Q: What does LDA+SOC give for a nanosheet of SnSSe?
A: The calculated minimum direct band gap is 1.274 eV.

Q: What does rVV10 give for C4H6N4O3S2 (space group P-1) (-0.5% biaxial strain in the (100) plane)?
A: The calculated minimum direct band gap is 3.234 eV.

Q: What does r²SCAN+D3(BJ) give for C$_6$H$_8$N$_2$O$_2$ (space group P2$_1$/c) (biaxially strained by +2.4% in the (001) plane)?
A: The calculated minimum direct band gap is 2.484 eV.

Task: estimate the DFT (LDA) result for ilmenite-type CuVO$_3$ (space group R-3) (uniaxial strain ε = +1.5% along [0001]).
Answer: calculated minimum direct band gap 0.733 eV

Q: What does hybrid DFT (HSE06) give for Sr5SSe4 (space group Immm)?
A: The calculated minimum direct band gap is 3.311 eV.

Task: estimate the HSE06@PBE result for MgZnO2 (space group P3m1).
Answer: calculated minimum direct band gap 3.599 eV
Experimentally, MgZnO2 (alloy, P63mc) has a band gap of 4.5 eV (film).

Task: estimate the DFT (PBEsol) result for Sr$_3$Pb$_2$O$_7$ (space group I4/mmm).
Answer: calculated minimum direct band gap 0.872 eV

Q: What does hybrid DFT (HSE06) give for TiGeO$_4$ (space group I-4m2) (same cell size and shape as TiVO$_4$)?
A: The calculated minimum direct band gap is 4.253 eV.